LDA gives monoclinic Fe2 Ni1 Pd1 Pt2 (Cm) (+2.4% [100] uniaxial strain) a net spin moment of 1.19 μ_B/atom.
LDA predicts that monoclinic C2 Mn1 O6 (P21/c) has a net spin moment of 0.33 μ_B/atom.
PBE predicts that VMoS2Se2 (P-6m2) (on the lattice of TaMoS2Se2) has a net spin moment of 0.15 μ_B/atom.
optB88-vdW gives MnMoAs2Cl2 (Cm) (+2.4% biaxial strain in the (001) plane) a net spin moment of 0.30 μ_B/atom.
LDA predicts that NiAs-type chromium monotelluride has a net spin moment of 1.73 μ_B/atom. Measurements on CrTe (P63/mmc) find a saturation moment per atom of 1.15 μB (NiAs-type hexagonal, 2 K, vibrating sample magnetometry).
HSEsol predicts that orthorhombic Ba1 Ca1 O6 Ru2 (Imm2) (with the lattice vectors of BaSrRu2O6) has a net spin moment of 0.40 μ_B/atom.
PBE+U predicts that rhombohedral K1 Li6 O6 V1 (R-3m) has a net spin moment of 0.00 μ_B/atom.
r2SCAN predicts that CaVPbO5 (C2/m) has a net spin moment of 0.00 μ_B/atom.
LDA gives Mn2NiCuSb2 (R3m) a net spin moment of 1.38 μ_B/atom.
r2SCAN gives Co8SiGe3 (P-6m2) a net spin moment of 0.66 μ_B/atom.
PBE+U gives triclinic Cd1 Ni3 O4 (P1) a net spin moment of 0.00 μ_B/atom.
r2SCAN predicts that CsRb2CrF7 (P4/mbm) has a net spin moment of 0.18 μ_B/atom.